Computed values

Compound, Space group, Case, Method, Remark, Result, expt.
Zn3Al2Se6, No. 146, -, HSE06, -, computed largest energy gap near the Fermi level 2.841 eV; computed HOMO-LUMO energy gap ΔE_HL 2.841 eV, -
Pt7Pd, Fm-3m, "Ag substituting for Pt (next to 12 Pt), 1 in 28", LDA, doubtful: it includes the strain energy of another functional's geometry, substitution energy 0.39 eV, -
SeS, P1, -, MS0, -, computed largest energy gap near the Fermi level 1.582 eV; computed HOMO-LUMO energy gap ΔE_HL 1.582 eV, -
Zr4AlC2Sb, No. 187, -, PET-MAD-S 1.6 (machine-learned potential), -, compression modulus 125 GPa, -
(11-20)-oriented SrRuAlO6 surface, No. 149, slab thickness = 10.0 Å, r2SCAN, -, maximum local spin moment 1.094 μB, -
orthorhombic LaGaO3, No. 62, -, PBEsol, -, atomic volume 11.7 A^3/atom, volume = 11.74 Å³/atom (diffraction)
MgPtPdGe, No. 216, -, r2SCAN, -, formation energy per atom -0.57 eV per atom, -
Ga2SnI6, No. 146, "two-dimensional structure, layer count 4", LDA, -, E_vac − E_VBM 5.95 eV, -
(11-20)-oriented In3Ga2As2Sb3 surface, No. 160, slab thickness = 6.6 Å, SOGGA, -, E_vac − E_VBM 4.70 eV, -
(100)-oriented Al4PAs2Sb surface, No. 121, slab thickness = 8.6 Å, r2SCAN, -, γ_surf 1.19 J m-2, -
ordered PbSe0.5Te0.5, No. 59, "Pb_Te^{×} defect, supercell of 32 atoms", r2SCAN, "doubtful: the moment doesn't fit the electron count, so bands are partly filled on this k-mesh", total spin magnetic moment of the cell 0.750 μB; maximum local spin moment 0.236 μB, -
In2PSb, I-42d, "(110) surface, 6.6 Å film", r2SCAN, -, E_vac − E_VBM 5.04 eV, -